First-principles data

| Crystal | Space group | System | Method | Remark | Result | measured |
|---|---|---|---|---|---|---|
| alpha-Zr | P63/mmc | - | PET-OMat-S (machine-learned potential) | - | elastic stiffness coefficient c44 28.24 GPa; Poisson's ratio (Hill) 0.355; isotropic aggregate V_P 4.425 km s⁻¹; transverse elastic wave velocity in the polycrystal 2.096 km s⁻¹; Debye temperature (elastic) 245.4 K | C44 = 32 GPa (single crystal, ultrasonic), Poisson's ratio = 0.35 (α), longitudinal speed of sound = 4.65 km/s (polycrystal, 293 K), transverse speed of sound = 2.3 km/s, Debye temperature = 291 K (compiled low-temperature limit) |
| palladium (Pd) | - | - | DFT (LDA) | - | elastic stiffness coefficient c44 80.89 GPa; Poisson's ratio (Hill) 0.384; isotropic aggregate V_P 4.930 km s⁻¹; transverse elastic wave velocity in the polycrystal 2.143 km s⁻¹; Debye temperature (elastic) 297.9 K | C44 = 72 GPa (fcc, 300 K), Poisson's ratio = 0.375, longitudinal speed of sound = 4.599 km/s (298 K, quasi-isotropic), transverse speed of sound = 2.005 km/s (cubic, 0 K), Debye temperature = 274 K (fcc) |
| ordered Mg0.5Cd0.25Zn0.25S | No. 123 | - | SevenNet-l3i5 (machine-learned potential) | - | elastic stiffness coefficient c44 38.66 GPa; Poisson's ratio (Hill) 0.300; isotropic aggregate V_P 5.538 km s⁻¹; transverse elastic wave velocity in the polycrystal 2.963 km s⁻¹; Debye temperature (elastic) 372.1 K | - |
| wurtzite InSb | P63mc | - | AM05 | doubtful | elastic stiffness coefficient c44 16.62 GPa; Poisson's ratio (Hill) 0.298; H_V (empirical estimate) 2.917 GPa; isotropic aggregate V_P 3.479 km s⁻¹; transverse elastic wave velocity in the polycrystal 1.866 km s⁻¹; Debye temperature (elastic) 188.9 K | InSb (F-43m): Poisson's ratio = 0.298 (isotropic average of measured elastic constants), longitudinal speed of sound = 3.59 km/s (293 K), transverse speed of sound = 1.91 km/s (293 K), Debye temperature = 206 K (calorimetric); InSb (sphalerite, F-43m): Vickers hardness = 2.2 GPa (50 g load) |
| Pb3SnSe4 | P4/mmm | - | DFT-PBE | doubtful | elastic stiffness coefficient c44 14.53 GPa; Poisson's ratio (Hill) 0.271; isotropic aggregate V_P 3.274 km s⁻¹; transverse elastic wave velocity in the polycrystal 1.834 km s⁻¹; Debye temperature (elastic) 196.7 K | - |
| scandium aluminate (ScAlO3) | No. 155 | - | MACE-MPA-0+D3(BJ) (machine-learned potential) | - | elastic stiffness coefficient c44 94.56 GPa; Poisson's ratio (Hill) 0.281; isotropic aggregate V_P 9.201 km s⁻¹; transverse elastic wave velocity in the polycrystal 5.078 km s⁻¹; Debye temperature (elastic) 778.7 K | ScAlO3 (Pnma): transverse speed of sound = 4.86 km/s (polycrystal, bulk density 4.15 g/cm3); ScAlO3 (perovskite, Pnma): longitudinal speed of sound = 10.08 km/s (isotropic aggregate value) |
| B1 hafnium mononitride | - | - | DFT-r2SCAN | - | elastic stiffness coefficient c44 131.5 GPa; Poisson's ratio (Hill) 0.254; isotropic aggregate V_P 6.121 km s⁻¹; transverse elastic wave velocity in the polycrystal 3.517 km s⁻¹; Debye temperature (elastic) 515.6 K | C44 = 150 GPa (295 K, neutron scattering), Poisson's ratio = 0.28 (sound velocity), Debye temperature = 421 K (B1, calorimetric, computed per mole of metal atoms, not per mole of all atoms, low-temperature specific heat) |
| Cd3Zn3S5Te | No. 156 | - | PET-OMat-S (machine-learned potential) | - | elastic stiffness coefficient c44 14.67 GPa; Poisson's ratio (Hill) 0.345; isotropic aggregate V_P 4.105 km s⁻¹; transverse elastic wave velocity in the polycrystal 1.998 km s⁻¹; Debye temperature (elastic) 230.1 K | - |
| ordered In0.4Ga0.6Sb | No. 119 | - | PET-OMat-S+D3(BJ) (machine-learned potential) | - | elastic stiffness coefficient c44 31.29 GPa | - |
| ordered In0.5Ga0.5Sb | No. 156 | - | DFT-PBE | doubtful | elastic stiffness coefficient c44 18.49 GPa; Poisson's ratio (Hill) 0.256; H_V (empirical estimate) 3.386 GPa; isotropic aggregate V_P 3.574 km s⁻¹; transverse elastic wave velocity in the polycrystal 2.046 km s⁻¹; Debye temperature (elastic) 210.6 K | - |
| Zr2RhAuSn2 | No. 160 | - | MACE-MPA-0 (machine-learned potential) | - | elastic stiffness coefficient c44 44.82 GPa; Poisson's ratio (Hill) 0.318; isotropic aggregate V_P 4.505 km s⁻¹; transverse elastic wave velocity in the polycrystal 2.326 km s⁻¹; Debye temperature (elastic) 275.6 K | - |
| platinum (Pt) | - | - | DFT-PBE | - | elastic stiffness coefficient c44 68.59 GPa | C44 = 76.5 GPa (fcc) |
| palladinite (palladium(II) oxide) | - | - | DFT-PBEsol | - | elastic stiffness coefficient c44 28.05 GPa; Poisson's ratio (Hill) 0.408; isotropic aggregate V_P 5.291 km s⁻¹; transverse elastic wave velocity in the polycrystal 2.087 km s⁻¹; Debye temperature (elastic) 305.2 K | - |
| B2 ruthenium aluminide | No. 221 | - | DFT (LDA) | - | elastic stiffness coefficient c44 139.7 GPa; Poisson's ratio (Hill) 0.280; isotropic aggregate V_P 6.908 km s⁻¹; transverse elastic wave velocity in the polycrystal 3.821 km s⁻¹; Debye temperature (elastic) 539.8 K | Poisson's ratio = 0.28 (polycrystal, experimental column of Table 8) |
| Ti3TaCo8 | R3m | - | SevenNet-l3i5 (machine-learned potential) | - | elastic stiffness coefficient c44 59.71 GPa; Poisson's ratio (Hill) 0.342; isotropic aggregate V_P 5.574 km s⁻¹; transverse elastic wave velocity in the polycrystal 2.732 km s⁻¹; Debye temperature (elastic) 395.4 K | - |
| CrAuO2 | No. 166 | pressurized to 10 GPa | DFT-PBEsol | - | elastic stiffness coefficient c44 25.95 GPa; Poisson's ratio (Hill) 0.385; isotropic aggregate V_P 5.447 km s⁻¹; transverse elastic wave velocity in the polycrystal 2.358 km s⁻¹; Debye temperature (elastic) 354.7 K | - |
| Ba2CoMoO6 | No. 123 | - | MACE-MPA-0 (machine-learned potential) | - | elastic stiffness coefficient c44 52.00 GPa | - |
| Fe4PtNi3 | No. 139 | - | PET-OMat-S (machine-learned potential) | - | elastic stiffness coefficient c44 124.6 GPa | - |
| Hf3TaC4 | No. 166 | - | PET-OMat-S (machine-learned potential) | - | elastic stiffness coefficient c44 198.7 GPa; Poisson's ratio (Hill) 0.204; isotropic aggregate V_P 6.147 km s⁻¹; transverse elastic wave velocity in the polycrystal 3.747 km s⁻¹; Debye temperature (elastic) 535.8 K | - |
| TaVO4 | P-421m | - | PET-OMat-S (machine-learned potential) | - | elastic stiffness coefficient c44 69.87 GPa; Poisson's ratio (Hill) 0.317; isotropic aggregate V_P 6.764 km s⁻¹; transverse elastic wave velocity in the polycrystal 3.498 km s⁻¹; Debye temperature (elastic) 516.2 K | - |
| Hg3Zn3S5Se | No. 156 | - | Stillinger-Weber (force field) | - | elastic stiffness coefficient c44 24.34 GPa | - |
| Sc5InN6 | No. 123 | - | PET-MAD-S 1.6 (machine-learned potential) | - | elastic stiffness coefficient c44 154.9 GPa; Poisson's ratio (Hill) 0.195; isotropic aggregate V_P 8.784 km s⁻¹; transverse elastic wave velocity in the polycrystal 5.408 km s⁻¹; Debye temperature (elastic) 787.1 K | - |
| wurtzite InAs | P63mc | - | PBE+D3(BJ) | doubtful | elastic stiffness coefficient c44 20.17 GPa; Poisson's ratio (Hill) 0.305; H_V (empirical estimate) 3.604 GPa; isotropic aggregate V_P 3.960 km s⁻¹; transverse elastic wave velocity in the polycrystal 2.096 km s⁻¹; Debye temperature (elastic) 227.0 K | InAs (F-43m): Poisson's ratio = 0.282 (isotropic average of measured elastic constants), longitudinal speed of sound = 4.2 km/s, transverse speed of sound = 2.35 km/s, Debye temperature = 249 K (bulk value); InAs (sphalerite, F-43m): Vickers hardness = 3.3 GPa |
| Pb3HgSe4 | R-3m | - | GFN1-xTB (tight binding) | - | elastic stiffness coefficient c44 73.16 GPa; Poisson's ratio (Hill) 0.300; isotropic aggregate V_P 3.888 km s⁻¹; transverse elastic wave velocity in the polycrystal 2.079 km s⁻¹; Debye temperature (elastic) 235.8 K | - |
| trigonal tellurium | - | - | PET-OMat-S (machine-learned potential) | - | elastic stiffness coefficient c44 24.03 GPa; Poisson's ratio (Hill) 0.293; isotropic aggregate V_P 2.580 km s⁻¹; transverse elastic wave velocity in the polycrystal 1.395 km s⁻¹; Debye temperature (elastic) 141.4 K | C44 = 30.94 GPa (trigonal, single crystal, 298 K), Poisson's ratio = 0.33 (hexagonal), longitudinal speed of sound = 2610 m/s (hexagonal, 293 K), transverse speed of sound = 1.41 km/s (polycrystal, 98% dense, ultrasonic pulse-echo), Debye temperature = 153 K (low temperature limit) |
| La2Ag17 | R-3m | - | PET-OMat-S (machine-learned potential) | - | elastic stiffness coefficient c44 14.76 GPa; Poisson's ratio (Hill) 0.380; isotropic aggregate V_P 3.340 km s⁻¹; transverse elastic wave velocity in the polycrystal 1.471 km s⁻¹; Debye temperature (elastic) 181.1 K | - |
| CdS | P63mc | on the lattice of CdSe | Stillinger-Weber (force field) | - | elastic stiffness coefficient c44 33.65 GPa; Poisson's ratio (Hill) 0.181; isotropic aggregate V_P 4.625 km s⁻¹; transverse elastic wave velocity in the polycrystal 2.885 km s⁻¹; Debye temperature (elastic) 312.9 K | unstrained CdS (P63mc): Poisson's ratio = 0.364 (isotropic average of measured elastic constants), Debye temperature = 215 K (from elastic constants, low-temperature limit, T = 0); unstrained CdS (hexagonal, point group 6mm, P63mc): transverse speed of sound = 1800 m/s (single crystal, shear mode); unstrained CdS (wurtzite, P63mc): C44 = 15 GPa (300 K), longitudinal speed of sound = 4.24 km/s |
| ordered In0.8Ga0.2As0.4P0.6 | No. 119 | - | SevenNet-0 (machine-learned potential) | - | elastic stiffness coefficient c44 28.70 GPa | - |
| ordered Mg0.1Cd0.1Hg0.8Se | No. 156 | - | MACE-MPA-0 (machine-learned potential) | - | elastic stiffness coefficient c44 11.48 GPa; Poisson's ratio (Hill) 0.354; isotropic aggregate V_P 2.878 km s⁻¹; transverse elastic wave velocity in the polycrystal 1.369 km s⁻¹; Debye temperature (elastic) 146.6 K | - |
| Hf2Sn3O10 | R-3m | - | SevenNet-l3i5 (machine-learned potential) | - | elastic stiffness coefficient c44 133.2 GPa; Poisson's ratio (Hill) 0.342; isotropic aggregate V_P 5.209 km s⁻¹; transverse elastic wave velocity in the polycrystal 2.554 km s⁻¹; Debye temperature (elastic) 381.0 K | - |
| Fe3TeO6 | R3 | - | PET-OMat-S (machine-learned potential) | - | elastic stiffness coefficient c44 45.38 GPa; Poisson's ratio (Hill) 0.317; isotropic aggregate V_P 5.803 km s⁻¹; transverse elastic wave velocity in the polycrystal 3.007 km s⁻¹; Debye temperature (elastic) 440.4 K | - |
| SrAl2ZrO6 | No. 123 | - | MACE-MPA-0+D3(BJ) (machine-learned potential) | - | elastic stiffness coefficient c44 141.7 GPa | - |